{"formula": "BrCl2GeITl2", "sg": "I4mm, tetragonal", "xc": "hybrid DFT (HSE06)", "calculated min. direct gap [eV]": 1.94, "calculated energy gap including spin-orbit interaction [eV]": 1.88, "calculated lowest direct bandgap including spin-orbit interaction [eV]": 1.88}
{"formula": "La3N5O2Ta2", "sg": "I4/mmm, tetragonal", "xc": "hybrid DFT (HSE06)", "calculated min. direct gap [eV]": 1.42, "calculated energy gap including spin-orbit interaction [eV]": 1.25, "calculated lowest direct bandgap including spin-orbit interaction [eV]": 1.27}
{"formula": "TlBiSeS", "sg": "R3m", "xc": "hybrid DFT (HSE06)", "calculated min. direct gap [eV]": 0.67, "calculated energy gap including spin-orbit interaction [eV]": 0.09, "calculated lowest direct bandgap including spin-orbit interaction [eV]": 0.09, "experimental value": "TlBiSeS (trigonal layered, hexagonal setting, S/Se disordered, R-3m): band gap 0.03 eV (2 K, infrared magneto-transmission)"}
{"formula": "F12P4Pd", "sg": "I-43m, cubic", "xc": "hybrid DFT (HSE06)", "calculated min. direct gap [eV]": 5.99, "calculated energy gap including spin-orbit interaction [eV]": 5.98}
{"formula": "Ba2CsN15", "sg": "Pnma, orthorhombic", "xc": "hybrid DFT (HSE06)", "calculated min. direct gap [eV]": 5.19, "calculated energy gap including spin-orbit interaction [eV]": 5.19}
{"formula": "Zn2PdO4", "sg": "P4122", "xc": "hybrid DFT (HSE06)", "calculated min. direct gap [eV]": 3.01, "calculated energy gap including spin-orbit interaction [eV]": 2.87}
{"formula": "Ca2Na3PaS6", "sg": "C2/m, monoclinic", "xc": "hybrid DFT (HSE06)", "calculated min. direct gap [eV]": 3.50, "calculated energy gap including spin-orbit interaction [eV]": 3.38, "calculated lowest direct bandgap including spin-orbit interaction [eV]": 3.40}
{"formula": "Ga2AlAsSe3", "sg": "Cm", "xc": "hybrid DFT (HSE06)", "calculated min. direct gap [eV]": 1.48, "calculated energy gap including spin-orbit interaction [eV]": 1.38}
{"formula": "Cl6In2SnSr", "sg": "R3, rhombohedral", "xc": "hybrid DFT (HSE06)", "calculated min. direct gap [eV]": 3.45, "calculated energy gap including spin-orbit interaction [eV]": 3.42, "calculated lowest direct bandgap including spin-orbit interaction [eV]": 3.42}
{"formula": "As4IO6Rb", "sg": "P6/mmm, hexagonal", "xc": "hybrid DFT (HSE06)", "calculated min. direct gap [eV]": 4.21, "calculated energy gap including spin-orbit interaction [eV]": 3.57, "calculated lowest direct bandgap including spin-orbit interaction [eV]": 4.13}
{"formula": "Cu2MoTe4", "sg": "I-42m, tetragonal", "xc": "hybrid DFT (HSE06)", "calculated min. direct gap [eV]": 0.99, "calculated energy gap including spin-orbit interaction [eV]": 0.70, "calculated lowest direct bandgap including spin-orbit interaction [eV]": 0.91}
{"formula": "Br6LiMn2Rb", "sg": "C2/c, monoclinic", "xc": "r²SCAN+U+rVV10", "calculated min. direct gap [eV]": 4.14}
{"formula": "Cl4InTlZn", "sg": "P2_1/m, monoclinic", "xc": "hybrid DFT (HSE06)", "calculated min. direct gap [eV]": 3.98, "calculated energy gap including spin-orbit interaction [eV]": 3.67, "calculated lowest direct bandgap including spin-orbit interaction [eV]": 3.76}
{"formula": "Eu(OH)Br·2H2O", "sg": "P4/nmm", "xc": "hybrid DFT (HSE06)", "calculated min. direct gap [eV]": 3.39}
{"formula": "F6PuRb3", "sg": "C2, monoclinic", "xc": "hybrid DFT (HSE06)", "calculated min. direct gap [eV]": 3.37}
{"formula": "Cl3Cu2I", "sg": "Pm, monoclinic", "xc": "r²SCAN+rVV10", "calculated min. direct gap [eV]": 0.21, "calculated energy gap including spin-orbit interaction [eV]": 0.08}
{"formula": "parabrandtite (Ca2Mn(AsO4)2·2H2O)", "xc": "r²SCAN+U", "calculated min. direct gap [eV]": 3.17}
{"formula": "Cl4Cs2CuLi", "sg": "Fddd, orthorhombic", "xc": "hybrid DFT (HSE06)", "calculated min. direct gap [eV]": 4.44, "calculated energy gap including spin-orbit interaction [eV]": 4.42}
{"formula": "Al2As4Sr3", "sg": "C2/c, monoclinic", "xc": "hybrid DFT (HSE06)", "calculated min. direct gap [eV]": 1.78, "calculated energy gap including spin-orbit interaction [eV]": 1.75}
{"formula": "Ca3Na6P4S16", "sg": "R3m, rhombohedral", "xc": "hybrid DFT (HSE06)", "calculated min. direct gap [eV]": 3.45, "calculated energy gap including spin-orbit interaction [eV]": 3.44}
{"formula": "EuAt2·2H2O", "sg": "C2/c, monoclinic", "xc": "DFT (r2SCAN)", "calculated min. direct gap [eV]": 1.05, "calculated energy gap including spin-orbit interaction [eV]": 0.78}
{"formula": "Cl6SrTlU", "sg": "P-31c, trigonal", "xc": "hybrid DFT (HSE06)", "calculated min. direct gap [eV]": 3.11}
{"formula": "Fr4PtS", "sg": "P4/mmm, tetragonal", "xc": "hybrid DFT (HSE06)", "calculated min. direct gap [eV]": 1.83, "calculated energy gap including spin-orbit interaction [eV]": 1.45, "calculated lowest direct bandgap including spin-orbit interaction [eV]": 1.45}
{"formula": "Mn2O9Sr3Ti", "sg": "P-3m1, trigonal", "xc": "hybrid DFT (HSE06)", "calculated min. direct gap [eV]": 2.97}